formula  symmetry  system  theory  computed E_g [eV]  observed
CdMg4S5  R-3m, no. 166  -  HSE06  2.96  -
rhombohedral ClOY  -  -  HSE06  5.78  -
Co3F10  P-1, no. 2  -  r²SCAN+U  1.10  -
Te3Y2  P21/m, no. 11  -  r²SCAN+rVV10  0.30  -
F6LuRb2Tl  P21, no. 4  -  HSE06  6.37  -
As2Li2V  P-3m1, no. 164  -  r²SCAN  0.00  -
InIr2Sc  Fm-3m, no. 225  -  HSE06  0.00  -
FeS6Ta2  Cm, no. 8  -  HSE06  1.88  -
B6Zr  Pm-3m, no. 221  no spin  r²SCAN  0.00  -
Al2BaO4  Ama2, no. 40  -  HSE06  5.71  Al2BaO4 (P63): optical gap = 6.5 eV (roughly, at 10 K, by ultraviolet excitation spectroscopy, on a powder)
Ba2TiSnO6  Fm-3m  -  DD-RSH-CAM with spin-orbit coupling  5.67  -
CaAgBr3  R-3  -  HSE06  4.25  -
GdNi  Cmcm  -  PBE  0.00  -
Cs2N2Si  Ibam, no. 72  -  r²SCAN  1.03  -
BrCsF4Tl4  R-3m, no. 166  -  HSE06  2.89  -
RbScTiO4  P-1  -  r²SCAN+rVV10  3.78  -
Mo2CH  P-3m1  -  r²SCAN  0.00  -
LuNbO6Sn2  R3m, no. 160  -  HSE06  3.48  -
K3Lu8Na3O15  C2/m, no. 12  -  r²SCANh  5.32  -
Br4HgTl2  Fd-3m, no. 227  -  HSE06  1.82  -
Ba2GaHSn3  P3m1, no. 156  -  HSE06  0.20  -
K3MoO8Re  R3m, no. 160  -  HSE06  4.59  -
tetragonal BiIO  -  -  QSGW  2.95  band gap = 1.8 eV
Cu3KSe3  Fmmm, no. 69  -  r²SCAN+rVV10  0.00  -